We ran RPBE on In4Se3 (Pnnm) and found that its formation energy is -0.41 eV/atom. We ran PBE+D3 on MgBr2 (P-3m1) and found that its formation energy is -1.52 eV/atom. In the lab, MgBr2 (P-3m1) shows a formation enthalpy of -123.9 kcal/mol (298 K). We ran BEEF-vdW on Sm2Mn3Sb4S12 (C2/m) and found that its formation energy is -0.85 eV/atom. We ran HSE06+D3 on half-Heusler HfPtSn and found that its formation energy is -1.17 eV/atom. When delta-Y2S3 (#11) is calculated with BEEF-vdW, the formation energy is -2.15 eV/atom. Measurements on Y2S3 (P21/m) find a formation enthalpy of -1180 kJ/mol (298 K). When zircon GdVO4 is calculated with HSE06 hybrid DFT, the formation energy is -3.11 eV/atom. When Fe2B2O5 (#2) is calculated with r²SCAN+U, the formation energy is -2.16 eV/atom. We ran r²SCAN+rVV10, corrected for spin-orbit coupling on EuIrGe3 (#107) and found that its formation energy is -0.66 eV/atom. When CaCl2-type CaBr2 (#58) is calculated with rVV10, the formation energy is -2.07 eV/atom. As measured, it has a formation enthalpy of -683.2 kJ/mol (single crystal, 298.15 K, solution calorimetry). When K2Sn2S5 (#15) is calculated with revPBE+D3, the formation energy is -0.85 eV/atom. When half-Heusler DyNiSb is calculated with GGA-PBE, the formation energy is -0.91 eV/atom. When zinc-blende CdSe (F-43m) is calculated with r2SCAN meta-GGA, the formation energy is -0.77 eV/atom. Measurements on CdSe (α, P63mc) find a formation enthalpy of -143.1 kJ/mol (298.15 K, selected value from second and third law evaluations, vapour pressure and EMF). When Ni2In-type MnPtGa is calculated with r²SCAN+rVV10, corrected for spin-orbit coupling, the formation energy is -0.64 eV/atom. We ran rev-vdW-DF2 on Li2Pd3B (#212) and found that its formation energy is -0.45 eV/atom. When Ba2GdNbO6 double perovskite (#87) is calculated with r²SCANh, the formation energy is -3.36 eV/atom. When B2 GdRh is calculated with revPBE, the formation energy is -0.76 eV/atom. Measurements on GdRh (Pm-3m) find a formation enthalpy of -144.8 kJ/mol, or -0.7504 eV/atom (powder, direct synthesis calorimetry). When orthorhombic CaCl2 (Pnnm) is calculated with BEEF-vdW, with its ensemble's spread, the formation energy is -2.61 eV/atom. Measurements on it find a formation enthalpy of -795.8 kJ/mol. When YCo3B2 (#191) is calculated with r²SCAN+D3, the formation energy is -0.43 eV/atom. When ErSi2 (P6/mmm) is calculated with GGA-PBE, the formation energy is -0.49 eV/atom. When K2SiO3 (#14) is calculated with GGA-PBE (remark: it relaxed far from the starting structure), the formation energy is -2.32 eV/atom. Measurements on K2SiO3 (phase not stated) find a formation enthalpy of -1548.1 kJ/mol (single crystal, 298.15 K, HF solution calorimetry). We ran PBE0 on olivine-type Tm2ZnS4 and found that its formation energy is -1.94 eV/atom. When half-Heusler TiNiSn is calculated with vdW-DF-cx, the formation energy is -0.57 eV/atom. We ran r²SCANh on OsO4 (#15) and found that its formation energy is -0.93 eV/atom. Experiment gives OsO4 (C2/c) a formation enthalpy of -394.1 kJ/mol. When paramelaconite (Cu4O3) is calculated with rVV10, the formation energy is -0.64 eV/atom.